HISS run on Zr2Sn (space group P63/mmc) (remark: without LO-TO splitting) finished: highest phonon wavenumber at q = 0 (without LO–TO splitting) = 232 cm-1
r2SCAN run on CaAu2Sn2 (space group P21/m), on the lattice of BaAu2Sn2 (remark: without LO-TO splitting) finished: highest phonon wavenumber at q = 0 (without LO–TO splitting) = 151 cm-1
PBEsol run on L12 TiIr3 (space group Pm-3m) (remark: without LO-TO splitting) finished: highest phonon wavenumber at q = 0 (without LO–TO splitting) = 217 cm-1
BEEF-vdW run on monoclinic CdPbSe4Sn2 (space group P2/m), biaxially strained by +1.6% in the (001) plane, cell otherwise fixed (remark: without LO-TO splitting) finished: highest phonon wavenumber at q = 0 (without LO–TO splitting) = 140 cm-1
r2SCAN run on Ni5Al3 (space group Cmmm), +3% biaxial strain in the (010) plane (remark: without LO-TO splitting) finished: highest phonon wavenumber at q = 0 (without LO–TO splitting) = 379 cm-1
PET-OMat-S+D3(BJ) (machine-learned potential) run on tetragonal GaInLi2O4 (space group I-4) (remark: without LO-TO splitting) finished: highest phonon wavenumber at q = 0 (without LO–TO splitting) = 626 cm-1
PBEsol run on rhombohedral Mn2Nb5 (space group R-3m) (remark: without LO-TO splitting) finished: highest phonon wavenumber at q = 0 (without LO–TO splitting) = 267 cm-1
optB88-vdW run on 1T-PtS2, -1.5% equibiaxial strain in (10-10) (remark: without LO-TO splitting) finished: highest phonon wavenumber at q = 0 (without LO–TO splitting) = 333 cm-1 [experiment: PtS2 (P-3m1): highest zone-centre phonon 343 cm⁻¹ (film, Raman)]